According to LDA, Mg4Pt2GaPb [P-6m2] has a mean atomic volume of 18.6 Å3/atom.
According to GFN1-xTB (tight binding), PbTe [Cmcm] has a mean atomic volume of 30.2 Å3/atom. Experimentally, PbTe (Fm-3m) has a volume of 33.60 Å³/atom (diffraction).
According to PET-OMat-S (machine-learned potential), γ-Ni2SiO4 (under uniaxial strain of -1% in the [111] direction) has a mean atomic volume of 9.5 Å3/atom. When unstrained Ni2SiO4 (Fd-3m) is measured, the volume is 9.30 Å³/atom (293 K, diffraction).
According to MACE-MPA-0 (machine-learned potential), BiOF [R-3m] has a mean atomic volume of 16.2 Å3/atom. Experimentally, BiOF (P4/nmm) has a volume of 14.66 Å³/atom (diffraction).
According to PBEsol, Nb2InO6 [C2/m] (at 8 GPa) has a mean atomic volume of 12.4 Å3/atom.
According to r²SCAN, ordered Sc2P0.5As0.5Bi [P2/m] (biaxially strained by -1% in the (010) plane) has a mean atomic volume of 22.9 Å3/atom.
At the r²SCAN level, the indium aluminum selenide In2AlSe4 [I-4] shows a mean atomic volume of 29.3 Å3/atom.
At the LDA level, Pb2H3I [P-3m1] shows a mean atomic volume of 17.7 Å3/atom.
According to HSE06, intermetallic Ta2PtAl3 [R-3m] has a mean atomic volume of 15.4 Å3/atom.
At the MACE-MPA-0 (machine-learned potential) level, intermetallic Co3CuNi4 [Cm] (biaxially strained by +3% in the (001) plane) shows a mean atomic volume of 11.5 Å3/atom.
At the PET-OMAD-S (machine-learned potential) level, HgMgTe2 [P63mc] shows a mean atomic volume of 34.0 Å3/atom.
At the PET-OMAD-S (machine-learned potential) level, the hafnium vanadium carbide HfV2C2 [R-3m] (under uniaxial strain of -3% in the [11-20] direction) shows a mean atomic volume of 11.1 Å3/atom.
According to PBEsol, the lithium rhodium selenide LiRhSe2 [P-3m1] (at 16 gigapascals) has a mean atomic volume of 14.6 Å3/atom.
At the HSE06+D3 level, ordered ZrSe1.5Te0.5 [C2/m] (under uniaxial strain of +1% in the [010] direction) shows a mean atomic volume of 27.7 Å3/atom.
According to PET-MAD-S 1.6 (machine-learned potential), intermetallic SrCaIrRh3 [R3m] (biaxially strained by +2% in the (11-20) plane) has a mean atomic volume of 18.8 Å3/atom.
At the rev-vdW-DF2 level, SnPd2Te3Se3 [P3m1] shows a mean atomic volume of 24.0 Å3/atom.